| Compound | Symmetry | Theory | Volume [Å³ per atom] | lab value |
|---|---|---|---|---|
| Hf2Se4Te2Zr | C2/m, no. 12 | r2SCAN+D3(BJ) | 27 | - |
| PbScAlSnO6 | R3 | PBEsol | 12 | - |
| ordered Cs0.5Rb2.5OBr | I4/mmm, no. 139 | MACE-MPA-0 (machine-learned potential) | 35 | - |
| HfMn2 | P63/mmc, no. 194 | PET-OMat-S (machine-learned potential) | 14 | volume = 14.79 Å³/atom (diffraction) |